Simulation summary

## WMoO6, nanosheet, in-plane uniaxial ε = +2%, ⊥ shortest lattice translation, other dimensions kept constant
GGA-PBE results
harmonic mean of the directional hole effective masses: 1.292 m_0
strain energy per atom: 2.311 meV atom⁻¹
uniaxial membrane stress (negative in compression): 2.288 N/m

## MnCoPdNi [Pmm2, no. 25], biaxially strained by +2.25% in the (100) plane
GGA-PBEsol results
a: 2.600 angstrom
b-axis lattice constant: 3.640 angstrom
lattice parameter c: 5.320 angstrom
density ρ: 9.203 g/cm3
⟨dNN⟩: 2.498 angstrom
shortest Ni nearest-neighbour distance: 2.514 angstrom

## iron(III) vanadate [Cmcm, no. 63]
r²SCAN results
remark: not the ground state
a: 5.627 angstrom
b-axis lattice constant: 8.252 angstrom
lattice parameter c: 6.126 angstrom
density ρ: 3.988 g/cm3
⟨dNN⟩: 1.755 angstrom
shortest V nearest-neighbour distance: 1.669 angstrom
experiment: a = 5.628, b = 8.272, c = 6.112 Å (on the paper's own axes); FeVO4 (P-1): density 3650 kg/m³

## InGaN2 [P3m1]
PET-MAD-S 1.6 (machine-learned potential) results
remark: without LO-TO splitting
highest phonon wavenumber at q = 0 (without LO–TO splitting): 659 1/cm

## Na2SeO [P31m, no. 157]
GGA-PBE results
harmonic mean of the directional hole effective masses: 2.190 m_0

## CsCl-type rubidium iodide [Pm-3m, no. 221]
LDA results
theoretical Eg: 3.5 eV
experiment: RbI (rocksalt, Fm-3m): band gap 6.1 eV

## C14 Laves phase TiFe2 [P63/mmc, no. 194]
WC results
remark: doubtful
magnetic moment: 0.8 μB/atom

## InAlGa2O6 [R3, no. 146], uniaxially strained by +3% along [1-100]
GLLB-SC results
theoretical direct band gap: 4.444 eV